Calculated properties

Crystal & Space group & Case & Theory & Remark & Result & lab value \\
\hline
CsK3Cl4 & R-3m & -1.6% uniaxial strain along [11-20] & PBE & - & hole eff. mass (directional harmonic avg.) 1.874 mₑ; ΔE vs. the undeformed cell 0.569 meV per atom; uniaxial stress σ (positive in tension) -0.280 GPa & - \\
InScY$_{2}$N$_{4}$ & I-4m2, no. 119 & - & MS2 & - & electron effective mass m* 0.33 mₑ & - \\
Sb$_{2}$SeTe$_{2}$ & R3m, no. 160 & uniaxially strained by +1% along [1-100], zero transverse strain & PBE+D3(BJ) & - & calculated minimum direct energy gap 0.191 eV & unstrained Sb2SeTe2 (alloy, R-3m): band gap 0.42 eV (98 K, FTIR) \\
AgFe$_{3}$B$_{2}$ & P6$_{4}$22, no. 181 & - & PBE & - & cell volume per atom 10.6 Å3/atom & - \\
Zr$_{2}$MgO$_{5}$ & Cmcm, no. 63 & - & TPSS & doubtful: it includes the strain energy of another functional's geometry & formation energy per atom -3.30 eV/atom & - \\
phoenicochroite (Pb$_{2}$CrO$_{5}$) & - & under uniaxial strain of +0.8% in the [100] direction & r2SCAN & - & cell volume per atom 16.3 Å3/atom & unstrained Pb2CrO5 (C2/m): volume 16.03 Å³/atom (diffraction) \\
Ta$_{2}$TiPbSe$_{8}$ & Cm, no. 8 & - & PBEsol & - & a 18.62 Å; b-axis length 4.992 Å; length of lattice vector c 6.897 Å; crystallographic density D$_{x}$ 6.515 g/cc; mean distance to the closest neighbouring atom 2.460 Å; angle between the a and c axes of the conventional cell 96.91 degrees & - \\
ZnSr$_{2}$N$_{2}$ & I4/mmm, no. 139 & - & PBEsol & doubtful & static ε$_{r}$ 17.3 & - \\
MoW$_{2}$S$_{6}$ & - & 2D form, uniaxially strained by +1.2% along a shortest lattice vector & PBEsol & doubtful & hole eff. mass (directional harmonic avg.) 0.454 mₑ & - \\
cubic perovskite KZnF3 & Pm-3m & - & PBE & - & cell volume per atom 14.1 Å3/atom & volume 13.29 Å³/atom (diffraction) \\
InScY$_{6}$N$_{8}$ & C2/m, no. 12 & uniaxially strained by +4.5% along [100], zero transverse strain & r2SCAN & - & electron effective mass m* 0.30 mₑ & - \\
Mo$_{3}$WS$_{4}$Te$_{4}$ & Pm, no. 6 & (001) plane strained biaxially by +3%, remaining dimensions unchanged & rev-vdW-DF2 & - & electron effective mass m* 0.72 mₑ & - \\
Al$_{2}$GaNi$_{2}$ & P3m1, no. 156 & strained +3% in shear between [11-20] and [0001] & PBE & - & mean density of states in a window of roughly ±0.2 eV centred on E$_{F}$ 0.267 states/eV per atom; ΔE vs. the undeformed cell 2.743 meV per atom; shear stress σ$_{s}$ 2.197 GPa & - \\
ordered RuGe$_{0.5}$Si$_{0.5}$ & P2$_{1}$, no. 4 & under uniaxial strain of -1.6% in the [010] direction & HSE06@PBE & doubtful: the step to a band edge, which was taken from another method's bands, may not hold here & calculated electronic band gap 0.17 eV & unstrained RuGe0.5Si0.5 (alloy, P213): band gap 0.2 eV (electrical transport) \\
ordered Ga$_{0.5}$Al$_{0.5}$Sb & R3m, no. 160 & under uniaxial strain of -4.5% in the [11-20] direction & PBE & doubtful: the gap is so narrow that the bands may be inverted & electron effective mass m* 0.04 mₑ & - \\
ordered Ta$_{1.5}$Nb$_{0.5}$O$_{5}$ & Pm, no. 6 & +2.4% (001) biaxial strain & PET-MAD-S 1.6 (machine-learned potential) & - & ΔE vs. the undeformed cell 2.233 meV per atom; mean biaxial stress (tension positive) 0.708 GPa & - \\
B2 ruthenium aluminide & Pm-3m, no. 221 & under uniaxial strain of -2.4% in the [001] direction & SevenNet-l3i5 (machine-learned potential) & - & cell volume per atom 13.5 Å3/atom & unstrained RuAl (Pm-3m): volume 13.39 Å³/atom (diffraction) \\
half-Heusler NiHfSi & - & - & WC & - & electron effective mass m* 0.62 mₑ & - \\
ordered Hf$_{0.25}$Ti$_{0.75}$O$_{2}$ & P-4m2, no. 115 & - & HSEsol & - & calculated electronic band gap 3.44 eV & - \\
NbTiPb$_{2}$O$_{6}$ & P4/mmm, no. 123 & - & PET-OMat-S (machine-learned potential) & - & cell volume per atom 13.3 Å3/atom & - \\
Al$_{2}$YScO$_{6}$ & R3, no. 146 & - & LDA & doubtful: it includes the strain energy of another functional's geometry & formation energy per atom -3.64 eV/atom & - \\
ordered EuSe$_{0.5}$Te$_{0.5}$ & R-3m, no. 166 & (0001) plane strained biaxially by +1.6%, remaining dimensions unchanged & PBE & - & mean distance to the closest neighbouring atom 3.152 Å; shortest Te–neighbor distance in the first coordination shell 3.259 Å; maximum first-shell bond length around tellurium 3.259 Å & - \\
Hg$_{3}$Mg$_{2}$SeTe$_{4}$ & R3m, no. 160 & - & PBE & - & formation energy per atom -0.46 eV/atom & - \\
indium nitride & F-43m, no. 216 & under uniaxial strain of +1% in the [111] direction & GFN1-xTB (tight binding) & - & lowest zone-centre optic mode frequency (negative when imaginary) 421.6 1/cm & - \\
LiMn & Pm-3m, no. 221 & - & LDA & not the ground state & mean density of states in a window of roughly ±0.2 eV centred on E$_{F}$ 1.047 states/eV per atom; average electron speed at the Fermi level 2.274 10⁵ m/s; spin polarization P close to the Fermi level -74.67 %; largest on-site spin moment 3.336 Bohr magnetons & - \\
GaIn$_{4}$ScN$_{6}$ & C2/m, no. 12 & -2.4% (001) biaxial strain & MACE-MPA-0 (machine-learned potential) & - & ΔE vs. the undeformed cell 13.22 meV per atom; mean biaxial stress (tension positive) -7.504 GPa & - \\
Li$_{3}$AgSe$_{2}$ & R-3m, no. 166 & - & PET-MAD-S 1.6 (machine-learned potential) & - & cell volume per atom 17.7 Å3/atom & - \\
ScSbI$_{6}$ & - & 2D form & HSE06 & - & calculated minimum direct energy gap 3.092 eV & - \\
ordered Sn$_{0.25}$Si$_{0.25}$Ge$_{0.5}$ & P3m1, no. 156 & - & PET-OMAD-S (machine-learned potential) & - & formation energy per atom 0.08 eV/atom & - \\
cubic SrTiO3 & Pm-3m & -1.5% biaxial strain in the (111) plane & PBEsol & - & hole eff. mass (directional harmonic avg.) 1.109 mₑ; ΔE vs. the undeformed cell 6.721 meV per atom; mean biaxial stress (tension positive) -5.882 GPa & - \\
Cu$_{3}$Ir & Cmmm, no. 65 & - & PBEsol & - & cell volume per atom 12.5 Å3/atom & - \\
Y3Al2InN6 & P31m & - & PBEsol & - & lowest zone-centre optic mode frequency (negative when imaginary) 116.2 1/cm; average high-frequency dielectric constant 6.688; long-wavelength index of refraction (isotropic average) 2.586 & - \\